tetragonal CrMn2GaN in P4/mmm, (001)-plane biaxial strain: -3%
functional: PBE
net spin moment: 0.44 Bohr magnetons per atom

VHfS2Se2, 2D form, biaxial strain ε∥ = +0.5%
functional: PBEsol
net spin moment: 0.18 Bohr magnetons per atom

tetragonal Ce2BiO2 in I4/mmm, (100)-plane biaxial strain: +3%
functional: SCAN
net spin moment: 0.31 Bohr magnetons per atom

orthorhombic RuRhCo2 in Cmmm
functional: RPBE
net spin moment: 0.53 Bohr magnetons per atom

orthorhombic MnFe7B4 in Cmm2
functional: vdW-DF-cx
net spin moment: 0.97 Bohr magnetons per atom

In2Mn2Ga2O9 in Pbam
functional: r2SCAN
net spin moment: 0.40 Bohr magnetons per atom

orthorhombic Pt5Co3Al8 in Pmmm
functional: PBE
net spin moment: 0.15 Bohr magnetons per atom

rhombohedral NaCrSe2 in R-3m, (0001)-plane biaxial strain: +2%
functional: PBE+U
net spin moment: 0.75 Bohr magnetons per atom
expt.: unstrained NaCrSe2 (R-3m): saturation moment per atom 0.75 μB (single crystal, in a saturating field, 2 K, SQUID magnetometry)

monoclinic Fe2Pt2PdNi in Cm, ε_[100] = +1.2%, uniaxial
functional: LDA
net spin moment: 1.19 Bohr magnetons per atom

γ′-AlNi3 in Pm-3m
functional: PBEsol
net spin moment: 0.17 Bohr magnetons per atom
expt.: saturation moment per atom 0.0563 μB (magnetization measurement)

CdNi2Br6, 2D form, uniaxial strain of +2% in the sheet plane, transverse to the shortest primitive vector, no Poisson relaxation
functional: LDA
net spin moment: 0.44 Bohr magnetons per atom

tetragonal Mn2PtNi5 in P4/mmm, ε_[100] = -3%, uniaxial
functional: BLYP
net spin moment: 1.18 Bohr magnetons per atom

trigonal CuGaO2 in P3m1
functional: PBEsol
net spin moment: 0.03 Bohr magnetons per atom

orthorhombic EuNi5P3 in Cmcm
functional: PBE+U
net spin moment: 0.78 Bohr magnetons per atom

Mg3CuCl8, 2D form
functional: PBEsol
net spin moment: 0.08 Bohr magnetons per atom

hexagonal CoAg in P63/mmc
functional: LDA
net spin moment: 0.80 Bohr magnetons per atom